Calculations on GdPtIn<sub>2</sub> (Cmcm, #63) with DFT (r2SCAN) yield a site magnetic moment (max.) of 7.12 μB, a μ<sub>0M</sub> of 0.95 T, an abs(P(E<sub>F</sub>)) of 34 % and a min(E<sub>non</sub>-FM) − E<sub>FM</sub> of 1 meV per magnetic atom.
When BaNiF4 (Cmc21) is measured, the ordered moment is 2 μB (for Ni, roughly, at 4.2 K, by neutron diffraction, on a powder). Calculations on BaNiF<sub>4</sub> (Cmc2<sub>1</sub>, #36) with DFT (PBE) yield a site magnetic moment (max.) of 1.59 μB, a μ<sub>0M</sub> of 0.00 T and a min(E<sub>non</sub>-FM) − E<sub>FM</sub> of -77 meV per magnetic atom.
With DFT (PBEsol), we obtain for ZrMnFe (Imma) a site magnetic moment (max.) of 1.43 μB, a μ<sub>0M</sub> of 0.61 T, an abs(P(E<sub>F</sub>)) of 13 % and a min(E<sub>non</sub>-FM) − E<sub>FM</sub> of 46 meV per magnetic atom.
With r2SCAN+rVV10, we obtain for monoclinic Ni1 O4 P1 (No. 15) a site magnetic moment (max.) of 0.97 μB, a μ<sub>0M</sub> of 0.20 T and an abs(P(E<sub>F</sub>)) of 28 %.